Simulation summary

Within PBEsol, Ag₂CO₃ (silver(I) carbonate) (space group P2₁/m) (remark: doubtful: it relaxed to a cell whose proportions differ from the given one's by over 8%) is found to have a V/N of 12.3 Å³ per atom. As measured, Ag2CO3 (P21/m) has a volume of 12.57 Å³/atom (diffraction).